Simulation summary

compound  symmetry  system  method  remark  result  measured
CaMg2La  Immm  -  GGA-PBEsol  -  calculated band gap 0.00 eV  -
AuGaS2  I-42d  -  GGA-PBEsol  -  formation enthalpy -0.38 eV/atom  -
wurtzite BN  -  +3.38% shear, axes [1-100] and [11-20]  HSE  -  calculated minimum direct energy gap 9.608 eV; energy difference ΔE with respect to the unstrained lattice 8.915 meV/atom; shear stress τ 14.49 GPa  BN (hexagonal (h-BN), P63/mmc): smallest direct gap 6.45 eV (film, doped, 300 K, photocurrent excitation spectroscopy)
MgHgSn2As3P  P1, triclinic  -  HSE  -  calculated band gap 0.68 eV  -
ScZrN  P-6m2, hexagonal  -  r²SCAN-L  -  electronic density of states near the Fermi level (within about 0.2 eV) 0.372 states/eV per atom  -
AgNi3Al4  Cmmm, orthorhombic  -  GGA-PBEsol  without LO-TO splitting  highest phonon wavenumber at q = 0 (without LO–TO splitting) 359 1/cm  -
Ga3BP4  Pmm2, orthorhombic  -  r²SCAN  -  calculated band gap 1.15 eV  -
SrZnCdF6  P312, trigonal  +1% (0001) biaxial strain  r²SCAN  -  volume per atom 15.4 A^3/atom  -
AgLa2Y  I-4m2  -  HSE  -  min. optical phonon freq. at Γ (imag. as negative) -40.45 1/cm  -
LiAgSe  F-43m, cubic  keeping the LiAgTe lattice  GGA-PBEsol  -  mean NN distance 2.782 angstrom; mean distance between the selenium site and the 4 closest atoms 2.782 angstrom  -
BaZnInSn  R3m, rhombohedral  -  r²SCAN  -  density 5.965 g/cm³; mean NN distance 3.001 angstrom; lattice parameter a 4.697 angstrom; lattice parameter c 19.07 angstrom; mean distance between the zinc site and the 6 closest atoms 3.087 angstrom  -
Be2CdSe2Te  Cmc21  -  PET-MAD-S 1.6 (machine-learned potential)  -  formation enthalpy -0.73 eV/atom  -
YCu3P2  P-3m1  -  GGA-PBEsol  -  min. optical phonon freq. at Γ (imag. as negative) 110.3 1/cm  -
Ga5PSb4  Cm, monoclinic  -  r²SCAN  -  formation enthalpy -0.26 eV/atom  -
PtAg5  Cmmm, orthorhombic  -  HSE  -  calculated band gap 0.00 eV  -
Ca2LaNbO6  R3  +2% biaxial strain in the (0001) plane, other dimensions held  LDA  -  energy difference ΔE with respect to the unstrained lattice 11.46 meV/atom; mean in-plane stress (negative in compression) 6.548 GPa  -
Mg3Ca  Fm-3m, cubic  -  vdW-DF-cx  -  volume per atom 25.7 A^3/atom  -
RuCu2Al  F-43m  -  LDA  -  min. optical phonon freq. at Γ (imag. as negative) 184.2 1/cm  -
Pt2LiB  P-3m1  -  HSE12s  -  volume per atom 13.5 A^3/atom  -
AlSc2In  Cmcm, orthorhombic  keeping the MgSc2In lattice  r²SCAN  -  mean NN distance 3.066 angstrom; mean distance between the aluminum site and the 12 closest atoms 3.176 angstrom  -
TaWRu6  P4/mmm  -  PET-OMAD-S (machine-learned potential)  without LO-TO splitting  highest phonon wavenumber at q = 0 (without LO–TO splitting) 210 1/cm  -
V5Cr  Cmmm, orthorhombic  -  PET-OMat-S (machine-learned potential)  -  volume per atom 13.1 A^3/atom  -
In2Te5  C2/m, monoclinic  uniaxially strained by +0.75% along [010]  HSE06+D3(BJ)  -  min. optical phonon freq. at Γ (imag. as negative) 17.82 1/cm  -
BaLa2Pt3Sn3  R32, rhombohedral  -  rev-vdW-DF2  -  volume per atom 25.9 A^3/atom  -